{"compound": "triclinic Cs2AlGaC4O12", "space_group": "No. 2", "method": "PBEsol", "remark": "doubtful: it relaxed to a cell whose proportions differ from the given one's by over 8%", "volume [Å³ per atom]": 13.3}
{"compound": "Cd2Hg4S3Se3", "space_group": "Cm", "method": "AM05", "volume [Å³ per atom]": 27.5}
{"compound": "zircon-type CeSiO4", "method": "MACE-MPA-0 (machine-learned potential)", "volume [Å³ per atom]": 13.0, "expt.": "volume 12.49 Å³/atom (diffraction)"}
{"compound": "tetragonal CrMo5Ge2", "space_group": "No. 115", "method": "PBEsol", "volume [Å³ per atom]": 14.3}
{"compound": "tetragonal Li2CdSiSe4", "space_group": "No. 121", "method": "rev-vdW-DF2", "volume [Å³ per atom]": 24.0}
{"compound": "CrCoP", "space_group": "Pnma", "method": "PBEsol", "volume [Å³ per atom]": 10.7}
{"compound": "orthorhombic Zr3TiTa4Ge4", "space_group": "No. 38", "method": "r²SCAN", "volume [Å³ per atom]": 18.3}
{"compound": "monoclinic K2AgAuSeS", "space_group": "No. 8", "method": "LDA", "volume [Å³ per atom]": 24.3}
{"compound": "hexagonal InGaO3", "space_group": "No. 169", "method": "r²SCAN", "volume [Å³ per atom]": 15.9, "expt.": "InGaO3 (P63/mmc): volume 11.42 Å³/atom (diffraction)"}
{"compound": "hexagonal SnO2", "space_group": "No. 182", "method": "r²SCAN", "volume [Å³ per atom]": 24.3, "expt.": "SnO2 (P42/mnm): volume 11.97 Å³/atom (diffraction)"}
{"compound": "ScAuSnS4", "space_group": "Imma", "method": "TPSSh", "volume [Å³ per atom]": 22.1}
{"compound": "cubic ordered Pd3Al0.5In0.5", "space_group": "No. 225", "method": "PBEsol", "volume [Å³ per atom]": 15.0}